Computed values

| Compound | Symmetry | System | Functional | Theoretical energy band gap [eV] | lab value |
|---|---|---|---|---|---|
| RbReO4 | I41/a | - | HSE06@PBE | 6.0 | - |
| HfZr3O8 | P-4m2 | +1.5% biaxial strain in the (001) plane | PBE | 3.8 | - |
| berlinite-type GaPO4 | - | - | HSE06@PBE | 6.8 | band gap = 7.1 eV |
| rhombohedral potassium lithium tantalum oxide KLiTa2O6 | R3, #146 | - | PBE | 2.9 | - |
| rhombohedral cobalt cadmium oxide CoCdO2 | R-3m, #166 | on the lattice of CoNiO2 | WC | 0.0 | - |
| rhombohedral manganese tin telluride MnSnTe3 | R3, #146 | - | PBE | 0.0 | - |
| trigonal indium aluminum gallium nitride In2AlGaN4 | P3m1, #156 | -0.8% uniaxial strain along [11-20] | PBE0@PBE | 2.3 | - |
| θ-Al2O3 | C2/m | +1.5% biaxial strain in the (001) plane | GW (G₀W₀@PBEsol) | 6.8 | unstrained Al2O3 (θ, C2/m): band gap = 7.4 eV |
| trigonal Mg2GeO4 | P-3m1, #164 | -1% biaxial strain in the (0001) plane | HSE06@PBE | 5.2 | Mg2GeO4 (spinel, Fd-3m): optical gap = 5.1 eV (film, spectroscopic ellipsometry) |
| Pb2SSe | P4/mmm | at 4 GPa | r2SCAN | 0.3 | PbS0.5Se0.5 (alloy, Fm-3m) at ambient pressure: band gap = 0.33 eV (300 K) |
| rhombohedral ordered In0.75Al0.25P | R3m, #160 | - | HSE06 | 1.9 | In0.75Al0.25P (alloy, P63mc): band gap = 2.05 eV (nanostructure, 300 K, cathodoluminescence) |
| rhombohedral ordered Cd0.2Zn0.8S | R3m, #160 | - | WC | 1.4 | Cd0.2Zn0.8S (alloy, F-43m): band gap = 3.25 eV (film, 190 nm, optical absorption) |
| rhombohedral titanium vanadium oxide TiVO4 | R-3m, #166 | on the lattice of TiZrO4 | PBEsol | 0.0 | - |
| spinel ZnSc2S4 | - | - | HSE06 | 1.5 | band gap = 2.07 eV (powder, diffuse reflectance) |
| cubic cadmium germanide Cd2Ge | Fm-3m, #225 | - | PBEsol | 0.0 | - |
| Si2GeSn | P-4m2 | -2% uniaxial strain along [001] | HSE06@PBE | 0.6 | - |
| Ta5W2C7 | R-3m | +2.25% biaxial strain in the (0001) plane | PBE | 0.0 | - |
| GaP | R-3m | -1.6% biaxial strain in the (10-10) plane | LDA | 0.6 | GaP (F-43m): band gap = 2.25 eV (p-type) |
| La2CNIBr | - | sheet | PBE | 0.0 | - |
| WN2 | P63/mmc | - | GW (G₀W₀@PBEsol) | 1.7 | - |
| trigonal TiSiC2 | P3m1, #156 | - | PW91 | 0.7 | - |
| tetragonal lead aluminum zirconium oxide PbAl2ZrO6 | I-42m, #121 | - | HSE06@PBE | 3.3 | - |
| orthorhombic ordered Ge1.5Si1.5N4 | Imm2, #44 | +2.25% shear strain between [001] and [010] | PBE+D3 | 2.0 | - |
| zinc-blende CdSe | - | at 4 GPa | GW (G₀W₀@PBE) | 1.4 | CdSe (sphalerite, F-43m) at ambient pressure: band gap = 1.7 eV (300 K, direct) |